Calculations on C4H6O2S2 (P-1) (at 3 GPa) with HSE06+D3 yield a V/N of 9.2 Å³ per atom. Measurements on C4H6O2S2 (P-1) at ambient pressure find a volume of 10.92 Å³/atom (153 K, diffraction).

Calculations on Al5N3O3 (Pmm2) with DFT (PBEsol) yield a V/N of 11.4 Å³ per atom.

Calculations on CuFeBr2I2 (C2) with MACE-MPA-0 (machine-learned potential) yield a V/N of 36.9 Å³ per atom.

Calculations on hematophanite (Pb4Fe3O8Cl) (at 12 GPa) with MACE-MPA-0 (machine-learned potential) yield a V/N of 13.9 Å³ per atom. Experimentally, Pb4Fe3O8Cl (P4mm) at ambient pressure has a volume of 14.70 Å³/atom (diffraction).

With PET-OMat-S (machine-learned potential), we obtain for Sn4ZnTe5 (R-3m) a V/N of 30.9 Å³ per atom.

With HSE06 hybrid DFT, we obtain for NbV3O10 (P1) (at 1.5 GPa) a V/N of 12.7 Å³ per atom.

Calculations on HT-TiPtGe (-0.75% biaxial strain in the (001) plane) with DFT (PBEsol) yield a V/N of 15.1 Å³ per atom.

Calculations on TiAu4 (I4/m) (+1% biaxial strain in the (001) plane) with EAM (force field) yield a V/N of 17.5 Å³ per atom.

With PET-OMat-S (machine-learned potential), we obtain for HfWV2C4 (C2/m) a V/N of 10.2 Å³ per atom.

Calculations on Cr2MoZn12 (I4/m) with DFT (PBEsol) yield a V/N of 14.0 Å³ per atom.

With r2SCAN+D3(BJ), we obtain for TaW2ReS8 (Cm) a V/N of 18.0 Å³ per atom.

Calculations on SrNi3O4 (Pm-3n) with rigid-ion Morse (force field) yield a V/N of 12.4 Å³ per atom.

With SCAN+rVV10, we obtain for CrV2MoN4 (P-3m1) (-1% biaxial strain in the (0001) plane) a V/N of 8.6 Å³ per atom.

With HSE06 hybrid DFT, we obtain for UBi (Fm-3m) a V/N of 34.7 Å³ per atom. Experiment gives it a volume of 32.22 Å³/atom (diffraction).

With DFT (PBEsol), we obtain for NiAs-type barium monoxide (P63/mmc) (at 8 GPa) a V/N of 18.5 Å³ per atom.

Calculations on InAlSe3 (Cmc21) (-1.5% biaxial strain in the (010) plane) with PET-OMAD-S+D3(BJ) (machine-learned potential) yield a V/N of 23.7 Å³ per atom.